DFT results

AgFeF5 in C2/c, #15 was studied in r2SCAN+U, where its mean phonon frequency (Ag) equals 147 cm-1, its mean phonon frequency (Fe) equals 284 cm-1 and its mean phonon frequency (F) equals 275 cm-1.

LaSi3N5 in P212121, #19 was studied in DFT-r2SCAN, where its mean phonon frequency (La) equals 122 cm-1, its mean phonon frequency (Si) equals 538 cm-1 and its mean phonon frequency (N) equals 618 cm-1.

Within DFT-r2SCAN, TiCu2P in I41/amd, #141 is found to have a mean phonon frequency (Ti) of 225 cm-1, a mean phonon frequency (Cu) of 171 cm-1 and a mean phonon frequency (P) of 308 cm-1.

Within DFT-r2SCAN, BaAg2SiSeS3 in P1, #1 is found to have a mean phonon frequency (Ag) of 69 cm-1, a mean phonon frequency (Ba) of 78 cm-1, a mean phonon frequency (Si) of 380 cm-1, a mean phonon frequency (Se) of 143 cm-1 and a mean phonon frequency (S) of 235 cm-1.

CaNiCoF6 in P42nm, #102 was studied in r2SCAN+U, where its mean phonon frequency (Ca) equals 245 cm-1, its mean phonon frequency (Ni) equals 227 cm-1, its mean phonon frequency (Co) equals 213 cm-1 and its mean phonon frequency (F) equals 281 cm-1.

Within DFT-r2SCAN, MgZr4N5 in I4/m, #87 is found to have a mean phonon frequency (Mg) of 296 cm-1, a mean phonon frequency (Zr) of 203 cm-1 and a mean phonon frequency (N) of 484 cm-1.

Sr2Ru3O8 in C2/m, #12 was studied in DFT-r2SCAN, where its mean phonon frequency (Sr) equals 142 cm-1, its mean phonon frequency (Ru) equals 242 cm-1 and its mean phonon frequency (O) equals 425 cm-1.

Within DFT-r2SCAN, CuMnHfS4 in Imma, #74 is found to have a mean phonon frequency (Cu) of 127 cm-1, a mean phonon frequency (Mn) of 171 cm-1, a mean phonon frequency (Hf) of 101 cm-1 and a mean phonon frequency (S) of 251 cm-1.

Within DFT-r2SCAN, Ba3GdRu2O9 in P63/mmc is found to have a mean phonon frequency (Ba) of 88 cm-1, a mean phonon frequency (Gd) of 151 cm-1, a mean phonon frequency (Ru) of 266 cm-1 and a mean phonon frequency (O) of 374 cm-1.

Within DFT-r2SCAN, LaZnSbO in P4/nmm, #129 is found to have a mean phonon frequency (La) of 123 cm-1, a mean phonon frequency (Zn) of 120 cm-1, a mean phonon frequency (Sb) of 111 cm-1 and a mean phonon frequency (O) of 339 cm-1.

CaNiRuO6 in C2, #5 was studied in r2SCAN+U, where its mean phonon frequency equals 377 cm-1, its Debye temperature of the mean phonon frequency equals 723 K, its widest phonon gap equals 88 cm-1, its zero point energy equals 70.1 meV/atom and its isochoric specific heat at 298 K equals 0.565 J/(g K).

Within r2SCAN+rVV10, Pb2Ti3O8 in C2/m, #12 is found to have a mean phonon frequency (Pb) of 83 cm-1, a mean phonon frequency (Ti) of 282 cm-1 and a mean phonon frequency (O) of 413 cm-1.

Within DFT-r2SCAN, La(CN2)F in P21/m is found to have a mean phonon frequency (La) of 130 cm-1, a mean phonon frequency (C) of 866 cm-1, a mean phonon frequency (N) of 558 cm-1 and a mean phonon frequency (F) of 278 cm-1.

Within r2SCAN+rVV10, Ca2Ga2O2Se3 in P-3m1, #164 is found to have a mean phonon frequency (Ca) of 201 cm-1, a mean phonon frequency (Ga) of 194 cm-1, a mean phonon frequency (O) of 385 cm-1 and a mean phonon frequency (Se) of 152 cm-1.

Within DFT-r2SCAN, Hf2Ge in I4/mcm, #140 is found to have a mean phonon frequency (Hf) of 123 cm-1 and a mean phonon frequency (Ge) of 198 cm-1.

Cd2SnSiP4 in I-4, #82 was studied in DFT-r2SCAN, where its mean phonon frequency (Cd) equals 99 cm-1, its mean phonon frequency (Sn) equals 136 cm-1, its mean phonon frequency (Si) equals 345 cm-1 and its mean phonon frequency (P) equals 292 cm-1.

YScO2(O2) in Cm was studied in DFT-r2SCAN, where its mean phonon frequency (Y) equals 210 cm-1, its mean phonon frequency (Sc) equals 269 cm-1 and its mean phonon frequency (O) equals 433 cm-1.

Ba4MnSb3O12 in Im-3m, #229 was studied in r2SCAN+U, where its mean phonon frequency equals 262 cm-1, its Debye temperature of the mean phonon frequency equals 502 K, its widest phonon gap equals 43 cm-1, its zero point energy equals 48.7 meV/atom and its isochoric specific heat at 298 K equals 0.368 J/(g K).

Within DFT-r2SCAN, RuO2 in P42/mnm, #136 is found to have a mean phonon frequency of 406 cm-1, a Debye temperature of the mean phonon frequency of 778 K, a widest phonon gap of 45 cm-1, a zero point energy of 75.4 meV/atom and an isochoric specific heat at 298 K of 0.406 J/(g K). In the lab, it shows a Debye temperature of 544 K (single crystal, calorimetric, T^3 term of specific heat down to 2 K).

Within r2SCAN+rVV10, Cu3P2S8 in P-3m1, #164 is found to have a mean phonon frequency of 241 cm-1, a Debye temperature of the mean phonon frequency of 463 K, a widest phonon gap of 127 cm-1, a zero point energy of 44.9 meV/atom and an isochoric specific heat at 298 K of 0.553 J/(g K).

Ca(N3)2 in Fddd was studied in DFT-r2SCAN, where its mean phonon frequency (Ca) equals 188 cm-1 and its mean phonon frequency (N) equals 651 cm-1.

Sr2CoNbO6 in Fm-3m, #225 was studied in r2SCAN+U, where its mean phonon frequency (Sr) equals 132 cm-1, its mean phonon frequency (Co) equals 337 cm-1, its mean phonon frequency (Nb) equals 271 cm-1 and its mean phonon frequency (O) equals 433 cm-1.

K5ScO4 in Pmmn was studied in DFT-r2SCAN, where its mean phonon frequency (K) equals 136 cm-1, its mean phonon frequency (Sc) equals 307 cm-1 and its mean phonon frequency (O) equals 313 cm-1.

LaFeN2 in P3121, #152 was studied in DFT-r2SCAN, where its mean phonon frequency (La) equals 125 cm-1, its mean phonon frequency (Fe) equals 271 cm-1 and its mean phonon frequency (N) equals 431 cm-1.

Within r2SCAN+rVV10, Ba5Sb3 in P63/mcm, #193 is found to have a mean phonon frequency (Ba) of 70 cm-1 and a mean phonon frequency (Sb) of 85 cm-1.

Within DFT-r2SCAN, Ba6Lu2W3O18 in R-3m is found to have a mean phonon frequency (Ba) of 100 cm-1, a mean phonon frequency (Lu) of 147 cm-1, a mean phonon frequency (W) of 194 cm-1 and a mean phonon frequency (O) of 402 cm-1.

Within r2SCAN+rVV10, Sb2Se2S in R-3m, #166 is found to have a mean phonon frequency of 119 cm-1, a Debye temperature of the mean phonon frequency of 228 K, a widest phonon gap of 17 cm-1, a zero point energy of 22.1 meV/atom and an isochoric specific heat at 298 K of 0.279 J/(g K).

Within DFT-r2SCAN, Ba2CuWO6 in I4/mmm, #139 is found to have a mean phonon frequency (Ba) of 107 cm-1, a mean phonon frequency (Cu) of 193 cm-1, a mean phonon frequency (W) of 192 cm-1 and a mean phonon frequency (O) of 403 cm-1.

C36 ScFe2 in P63/mmc was studied in DFT-r2SCAN, where its mean phonon frequency (Sc) equals 211 cm-1 and its mean phonon frequency (Fe) equals 201 cm-1.

Within r2SCAN+rVV10, K3BAs2 in C2/c is found to have a mean phonon frequency (K) of 103 cm-1, a mean phonon frequency (B) of 542 cm-1 and a mean phonon frequency (As) of 123 cm-1.

Within DFT-r2SCAN, YTiSbO6 in P312, #149 is found to have a mean phonon frequency (Y) of 163 cm-1, a mean phonon frequency (Ti) of 308 cm-1, a mean phonon frequency (Sb) of 235 cm-1 and a mean phonon frequency (O) of 450 cm-1.

Within DFT-r2SCAN, tolovkite (IrSbS) in P213 is found to have a mean phonon frequency (Ir) of 149 cm-1, a mean phonon frequency (Sb) of 178 cm-1 and a mean phonon frequency (S) of 310 cm-1.